Task: estimate the r²SCAN result for orthorhombic GaIn2P2As (Imm2).
Answer: length of lattice vector a 4.116 Å, cell length b 12.31 Å, c-axis lattice parameter 5.838 Å, calculated density 4.898 g/cm3, average distance from each atom to its closest neighbor 2.444 Å and minimum distance between any two atoms 2.363 Å

Task: estimate the PBE+D3(BJ) result for O_{N} in hexagonal GaBNP (P-6m2) (11.1% O-doped).
Answer: length of lattice vector a 3.202 Å and average distance from the dopant site to its 3 nearest neighbors 1.913 Å

Task: estimate the r²SCAN result for rhombohedral SnSi13 (R3).
Answer: length of lattice vector a 10.32 Å and c-axis lattice parameter 9.560 Å

Q: What does rVV10 give for N_{S} (site 4 of 4) in trigonal MoSTe (P3m1) (25% N-doped)?
A: The length of lattice vector a is 3.360 Å, the c-axis lattice parameter is 26.02 Å, the average distance from the dopant site to its 3 nearest neighbors is 2.126 Å and the volume change per atom is -4.696 %.

Q: What does GGA-PBE give for Ru_{Co} (next to 6 Co, 2 Ni and 4 Rh) in orthorhombic NiCo2Rh (Pmm2) (25% Ru-doped)?
A: The length of lattice vector a is 2.622 Å, the cell length b is 4.142 Å, the c-axis lattice parameter is 4.530 Å, the average distance from the dopant site to its 12 nearest neighbors is 2.590 Å and the volume change per atom is 3.435 %.

Q: What does GGA-PBEsol give for Pb2TiNbO6 (P4/mmm)?
A: The length of lattice vector a is 3.985 Å and the c-axis lattice parameter is 7.962 Å.

Q: What does r²SCAN give for tetragonal ordered Ge0.125Si0.875 (I-42m)?
A: The length of lattice vector a is 5.465 Å and the c-axis lattice parameter is 10.93 Å.

Task: estimate the GGA-PBE result for trigonal ordered Mg0.5Zn0.5Se (P3m1).
Answer: length of lattice vector a 4.147 Å, c-axis lattice parameter 6.787 Å, calculated density 4.069 g/cm3, average distance from each atom to its closest neighbor 2.513 Å and average distance from Mg to its 4 nearest neighbors 2.569 Å

Task: estimate the GGA-PBEsol result for Bi_{Te} in alpha-GeTe (R3m) ((0001)-oriented, in-plane biaxial strain of +1%, 1 of 16 sites doped).
Answer: length of lattice vector a 4.197 Å, c-axis lattice parameter 10.27 Å, average distance from the dopant site to its 6 nearest neighbors 2.950 Å and volume change per atom -0.712 %

Q: What does GGA-PBE give for W2Si3Ge (Amm2)?
A: The length of lattice vector a is 4.609 Å, the cell length b is 4.610 Å, the c-axis lattice parameter is 7.970 Å, the calculated density is 10.29 g/cm3, the average distance from each atom to its closest neighbor is 2.627 Å and the minimum distance between any two atoms is 2.604 Å.

Task: estimate the r²SCAN result for Br substituting for Se (next to 3 Bi) in a sheet of Bi3SbSe3Te3 (1 in 6).
Answer: length of lattice vector a 4.371 Å, cell length b 7.395 Å, vertical distance between the top and bottom atoms 7.320 Å, average distance from the dopant site to its 3 nearest neighbors 3.085 Å and relative change in area per atom 2.925 %

Task: estimate the GGA-PBEsol result for alpha-cristobalite SiO2 (P41212).
Answer: length of lattice vector a 5.046 Å and c-axis lattice parameter 7.036 Å
Measurements on it find a = 4.97, c = 6.94 Å (low-cristobalite).

Task: estimate the GGA-PBE result for rhombohedral ordered In0.6Al0.4P (R3m).
Answer: length of lattice vector a 4.083 Å, c-axis lattice parameter 50.12 Å, calculated density 3.808 g/cm3, average distance from each atom to its closest neighbor 2.456 Å and minimum distance between any two atoms 2.372 Å

Task: estimate the GGA-PBE result for CuAlSiSe4 (C2).
Answer: length of lattice vector a 7.776 Å, cell length b 10.81 Å and c-axis lattice parameter 8.004 Å

Q: What does LDA give for cubic AlCsO2 (Fd-3m)?
A: The length of lattice vector a is 8.045 Å.
Measurements on it find a = 8.098 Å (diffraction).

Task: estimate the GGA-PBE result for Ge_{As} (site 1 of 4) in monoclinic Ga3As2Bi (Cm) (12.5% Ge-doped).
Answer: length of lattice vector a 22.09 Å, cell length b 4.156 Å, c-axis lattice parameter 7.414 Å, average distance from the dopant site to its 4 nearest neighbors 2.470 Å and volume change per atom -0.048 %

Q: What does GGA-PBEsol give for Fe_{Ti} in orthorhombic TiBaO3 (Pmm2) ((100)-oriented, in-plane biaxial strain of -3%, 1 of 8 sites doped)?
A: The length of lattice vector a is 3.844 Å, the cell length b is 4.066 Å, the c-axis lattice parameter is 3.939 Å, the average distance from the dopant site to its 6 nearest neighbors is 1.965 Å and the volume change per atom is 0.453 %.

Q: What does GGA-PBE give for Ti_{Nb} in trigonal Nb2TaC3 (P-3m1) (1-in-8 replacement)?
A: The length of lattice vector a is 3.160 Å, the c-axis lattice parameter is 7.734 Å, the average distance from the dopant site to its 6 nearest neighbors is 2.217 Å and the volume change per atom is -0.708 %.

Q: What does GGA-PBE give for Hf_{Zr} (4-fold site) in tetragonal ordered Zr0.75Ti0.25O2 (I-42m) (1-in-12 replacement)?
A: The length of lattice vector a is 5.068 Å, the c-axis lattice parameter is 10.56 Å, the average distance from the dopant site to its 4 nearest neighbors is 2.054 Å and the volume change per atom is -0.094 %.

Task: estimate the r²SCAN result for HAl5O8 (P63mc).
Answer: length of lattice vector a 5.577 Å and c-axis lattice parameter 8.762 Å
Experiment gives it a = 5.575, c = 8.761 Å (tohdite, powder).

Task: estimate the GGA-PBEsol result for cubic In4Ni4Eu3 (I-43m).
Answer: length of lattice vector a 7.730 Å

Q: What does GGA-PBEsol give for As_{Ge} (2-fold site) in orthorhombic ordered Sn0.5Si1.5GeC (Pmm2) (+3% biaxial strain in the (001) plane (indexed on the ordered cell), 1 in 8)?
A: The length of lattice vector a is 3.222 Å, the cell length b is 8.071 Å, the c-axis lattice parameter is 5.302 Å, the average distance from the dopant site to its 2 nearest neighbors is 2.462 Å and the volume change per atom is 0.228 %.

Q: What does GGA-PBE give for N_{O} in corundum (Al2O3) (1-in-24 replacement)?
A: The length of lattice vector a is 4.823 Å, the c-axis lattice parameter is 13.15 Å, the average distance from the dopant site to its 4 nearest neighbors is 1.969 Å and the volume change per atom is 0.659 %.

Task: estimate the GGA-PBE result for C substituting for N in HfZrN2 (P-6m2) (1 in 18).
Answer: length of lattice vector a 3.177 Å, c-axis lattice parameter 5.473 Å, average distance from the dopant site to its 6 nearest neighbors 2.282 Å and volume change per atom 0.422 %

Q: What does GGA-PBE give for Hf substituting for Nb in TaNbO5 (Immm) (1 in 4)?
A: The length of lattice vector a is 3.883 Å, the cell length b is 7.800 Å, the c-axis lattice parameter is 13.24 Å, the average distance from the dopant site to its 5 nearest neighbors is 2.054 Å and the volume change per atom is 1.566 %.

Q: What does GGA-PBEsol give for Al_{Ga} (site 1 of 3) in orthorhombic Ga5InAs6 (Pmm2) (1-in-10 replacement)?
A: The length of lattice vector a is 4.065 Å, the cell length b is 12.22 Å, the c-axis lattice parameter is 5.747 Å, the average distance from the dopant site to its 4 nearest neighbors is 2.475 Å and the volume change per atom is -0.011 %.

Task: estimate the r²SCAN result for P_{C} in rhombohedral CSi3 (R-3m) (1-in-8 replacement).
Answer: length of lattice vector a 3.495 Å, c-axis lattice parameter 35.00 Å, average distance from the dopant site to its 4 nearest neighbors 2.320 Å and volume change per atom 5.005 %

Task: estimate the GGA-PBE result for Na_{Hf} in trigonal HfTi2CN2 (P3m1) (1-in-4 replacement).
Answer: length of lattice vector a 3.096 Å, c-axis lattice parameter 7.623 Å, average distance from the dopant site to its 6 nearest neighbors 2.325 Å and volume change per atom -0.238 %

Task: estimate the GGA-PBE result for MgO (R-3m) (under -2.4% of biaxial strain in the (111) plane).
Answer: length of lattice vector a 2.931 Å and c-axis lattice parameter 7.414 Å

Task: estimate the r2SCAN+rVV10 result for VCrP2Se8 (C2).
Answer: length of lattice vector a 11.51 Å, cell length b 7.692 Å, c-axis lattice parameter 6.439 Å, calculated density 4.643 g/cm3, average distance from each atom to its closest neighbor 2.264 Å and angle β between the conventional lattice vectors a and c 91.42 degrees

Q: What does GGA-PBEsol give for orthorhombic AlY2Si2 (Immm)?
A: The length of lattice vector a is 4.050 Å, the cell length b is 5.659 Å, the c-axis lattice parameter is 8.654 Å, the calculated density is 4.370 g/cm3, the average distance from each atom to its closest neighbor is 2.665 Å and the minimum distance between any two atoms is 2.389 Å.
Experiment gives AlY2Si2 (Immm) a = 4.05, b = 5.748, c = 8.663 Å (single crystal, single-crystal X-ray diffraction, on the paper's own axes).

Task: estimate the GGA-PBE result for orthorhombic AlSc2N3 (Immm).
Answer: length of lattice vector a 3.082 Å, cell length b 4.453 Å, c-axis lattice parameter 9.223 Å, calculated density 4.169 g/cm3, average distance from each atom to its closest neighbor 2.141 Å and minimum distance between any two atoms 2.109 Å